First-principles data

HSE06-D3(BJ)//r2SCAN+rVV10 with a ωB97M-V cluster correction run on Si(100)-2×1 surface with one OH and one H per dimer and all OH groups aligned on one side of the row, reaction O-H* + SiH3(NiPr2) → O-SiH3* + HNiPr2 (first ligand exchange), simulation cell of area 1.18 nm² (remark: r2SCAN+rVV10 missed its lab check on barriers) finished: activation barrier (from the adsorbed state) = 0.37 eV, transition-state energy (relative to the separated reactants) = -0.34 eV, reverse barrier (from the adsorbed products) = 0.87 eV, overall barrier (largest rise from any state to a later one, desorption included) = 0.40 eV
DFT (r2SCAN) run on Ag at the Σ11 (113)[1-10] symmetric tilt grain boundary in fcc Cu, replacing Cu, 4.72 solute atoms per nm² finished: shortest Ag-Cu distance = 2.52 Å, Bader charge of the Ag solute = -0.15 e, expansion normal to the boundary, relative to the clean one = 0.19 Å
rev-vdW-DF2 run on CH2NH adsorbed on Sc/Si-terminated ScSi(010) (axes c < a < b) (remark: this method missed its lab check on binding energies) finished: harmonic free energy of adsorption at 10 Pa (200 °C) = -0.55 eV, harmonic free energy of adsorption at 10 Pa (300 °C) = -0.30 eV, harmonic free energy of adsorption at 10 Pa (400 °C) = -0.05 eV
HSE06-D3(BJ)//r2SCAN+rVV10 run on fluorinated β-Ga2O3(010), with 11.6 F per nm², ligand transfer F* + SiBr4 → Br* + SiFBr3, which hands Br to a top Ga atom (originally bonded to 3 F and 2 O), 1.37 nm² cell (remark: not checked against measurements; the surface is metastable, as it has a lower form) finished: adsorption energy before reaction (negative if bound) = -0.95 eV, reaction energy (from the separated reactants to the separated products) = -1.02 eV, reaction energy (from the separated reactants to the adsorbed products, before desorption) = -1.70 eV, desorption energy of the gaseous product = 0.68 eV, reaction energy (from the separated reactants to the separated products, in the surface's lowest form found) = -1.19 eV
DFT (r2SCAN) run on 4H-SiC [P63mc], P on Si's site next to interstitial O, 4H polytype, charge -1, on the Si site with 4 C at 1.88 to 1.89 Å, atom: O with 1 P at 1.77 Å, 3 Si at 1.78 to 1.80 Å and 5 C at 2.27 to 2.32 Å, part of the defect finished: Bader charge of O (ground state) = -1.70 e
ωB97M-V//ωB97X-D3(BJ) run on W(CO)2⁻ + NO channel of dissociative attachment to W(CO)2(NO) in the gas phase (remark: not checked against measurements; spin-contaminated) finished: thermochemical threshold energy at 0 K = 1.39 eV
r2SCAN on HSE06 geometries run on InGaZnO4 [P2/m, monoclinic], Fe replacing Ga (FeGa), Ga and Zn ordered in rows, charge 0, spin 5/2, about Cs symmetry, nucleus: In with 6 O at 2.15 to 2.21 Å, 3.62 Å from the atom with the most spin, mean of 2 alike (remark: the isotropic part lacks core polarization) finished: isotropic ¹¹⁵In hyperfine coupling a = 4.32 MHz, axial ¹¹⁵In hyperfine coupling b (A∥ = a + 2b) = 0.71 MHz
LAK on r2SCAN geometries run on amorphous In-Ga oxide (In:Ga = 1:5), O atom (neighbours Ga at 1.82 Å (which has 3 O), Ga at 2.04 Å (5 O), In at 2.14 Å (5 O); 3.03 Å from the defect) at an O vacancy (charge +1; the missing O was bonded to 3 Ga; nearest metals Ga at 1.8 Å, Ga at 2.2 Å, Ga at 2.4 Å, Ga at 3.4 Å and Ga at 3.5 Å) (remark: a learned potential made the glass; this form is never the stable one in HSE06) finished: net s spin on the atom (in its PAW sphere) = 0.004 electrons, net p spin on the atom (in its PAW sphere) = 0.062 electrons
r2SCAN+rVV10 run on cation-codoped polar orthorhombic HfO2 containing In (12.5% of cation sites) and Ta (12.5% of cation sites), fully relaxed, single Hf24In4Ta4O64 SQS (remark: not checked against measurements) finished: mean optical permittivity = 4.83
ωB97M-V//ωB97X-D3(BJ) run on dissociation of AlO(OH)⁺ into AlO and OH⁺ in the gas phase (remark: not checked against measurements) finished: dissociation energy at 0 K = 8.15 eV
ωB97M-V//ωB97X-D3(BJ) run on gaseous SbPhCl2, name: dichloro(phenyl)antimony finished: Sb 5p share of the extra electron's orbital in the relaxed anion = 77 %, Cl 3p share of the extra electron's orbital in the relaxed anion = 11 %, C 2p share of the extra electron's orbital in the relaxed anion = 10 %, root-mean-square radius of the extra electron's orbital in the relaxed anion = 2.2 Å
r2SCAN+rVV10//rev-vdW-DF2 run on SiH3SiHSiH3(ads) on Si-terminated t-MoSi2(112) (Mo precoverage = 19.4 nm⁻²), A = 1.24 nm² (remark: the same calculation in rev-vdW-DF2 missed its lab check on clean surfaces; the surface itself rearranges; a bond is so stretched that an adsorbate may be little more than its pieces; the layer rearranges into a lower form than its reference; an adsorbed state may be short-lived) finished: formation energy (against SiH4(g) and H2(g)) = -5.65 eV, change in adsorption energy from the clean surface (positive if weaker) = -4.56 eV
DFT (LDA) run on perovskite-phase BaZrO3, coherently strained (111) film, biaxial ε∥ = +2%, R-3c symmetry, referred to pseudocubic axes with c ≥ b ≥ a (remark: the same calculation in r2SCAN+rVV10 missed its lab check; r2SCAN+rVV10 missed a lab check of how strain shifts anatase's soft mode) finished: soft-mode frequency along a = 101 cm-1, soft-mode frequency along b = 101 cm-1, soft-mode frequency along c = 101 cm-1, soft-mode share of the ionic permittivity along a = 0.36, soft-mode share of the ionic permittivity along b = 0.10, soft-mode share of the ionic permittivity along c = 0.10
harmonic transition-state theory on RPBE//rev-vdW-DF2 run on decomposition of chemisorbed or physisorbed Al(CH3)Cl2 to surface-bound Al(CH3)Cl and Cl on Al/Rh-terminated RhAl(110) (remark: no saddle was found on the path) finished: log10 of the backward rate constant in s⁻¹ (300 °C, per site at unit coverages) = 12.2, log10 of the reaction probability per collision from the gas (300 °C) = 0.0
ωB97M-V/SMD//B3LYP-D4 run on first transition state in the aqueous cleavage of the Si-H bond of Si(GeH3)(OH)2-H (a cluster model of SiGe) by water, 3 further explicit waters, in pure water, associative path; at this point: Si-O forms and 2 H transfers finished: Si-H Wiberg bond order (bond to the leaving group) = 0.82, intrinsic atomic orbital charge on the central Si = 1.36 e, intrinsic atomic orbital charge on the leaving H = -0.23 e, Si-O Wiberg bond order (forming bond) = 0.51
r2SCAN with HSE06 band edges run on rhombohedral BaTiO3, Cu interstitial (Cu_i) (remark: a lower state may be missing; such peaks were too low in GaN) finished: emission peak if radiative (electron capture at charge +3) = 1.78 eV
DFT (LDA) run on monoclinic (P21/c) HfO2 with Al on 12.5% of the cation sites and compensating vacancies on 3.12% of the O sites, with the dopants clustered on neighbouring sites, stress-free, Hf28Al4O62 cell (remark: not checked against measurements) finished: mean optical permittivity = 4.77
RPBE run on B19 AuCd [Pmma, orthorhombic] finished: lattice constant a = 4.8837 Å, lattice constant b = 3.3014 Å, lattice constant c = 5.0073 Å [measured: a = 4.764, b = 3.154, c = 4.864 Å (diffraction, on the paper's own axes)]
one-shot HSE06 on r2SCAN+rVV10 orbitals and geometries run on free-standing (010) slab of polar orthorhombic (Pca21) HfO2 with 6 cation layers, polar direction c, at the film's own equilibrium in-plane lattice, areas of the bulk-truncated cell, no surface passivation (remark: this method missed its lab check; the k-mesh can miss a band edge) finished: ionisation energy (from the bulk band edge, mean of both faces) = 8.70 eV
r2SCAN+rVV10 run on Sr-substituted polar orthorhombic Hf0.5Zr0.5O2 with Sr on 3.12% of cation sites and 1.56% of the O sites vacant to compensate it, fully relaxed, single Zr16Hf15SrO63 SQS finished: effective coordination number of Sr = 6.3, mean bond length of Sr = 2.441 Å, effective coordination number of Hf = 6.7, mean bond length of Hf = 2.129 Å, effective coordination number of Zr = 6.6, mean bond length of Zr = 2.143 Å
DFT (r2SCAN) run on cubic AlAs, O–H defect pair (O_As–H_i), charge 0, Cs symmetry, local vibrational mode: the 6th highest of 10 found about its light atoms, mostly of atoms other than the defect's H and O, in a phonon gap (remark: its lab check passed, but had no case like this; further local modes may be missing) finished: harmonic wavenumber = 302 cm-1
LAK on r2SCAN geometries run on amorphous InGaZnO_x (In/Ga/Zn molar ratio 2/3/1), O atom (bonded to 4 In; 2.33 Å from the defect) at an O vacancy holding two H (charge 0; as two H on metals; the missing O was bonded to 2 In, 1 Ga and 1 Zn; nearest metals In at 1.8 Å, Ga at 2.1 Å, Zn at 2.4 Å, In at 2.4 Å and In at 3.4 Å) (remark: such values missed their lab check; a learned potential made the glass) finished: quadrupole coupling C_Q of ¹⁷O = 3.69 MHz
ωB97X-D3(BJ) run on gaseous Si(SiH3)F2, name: difluoro(silyl)silicon finished: Si-Si distance = 2.358 Å, Si-F distance (center to ligand) = 1.606 Å, F-Si-F angle (at the central atom) = 106 degrees, F-Si-Si angle (at the central atom) = 109 degrees
ωB97M-V//ωB97X-D3(BJ) run on H⁺ loss from the rearranged gas-phase CH2SiH3⁺ ion to give SiH2CH2, parent molecule: silylmethyl radical (remark: not checked against measurements) finished: dissociation energy at 0 K = 8.97 eV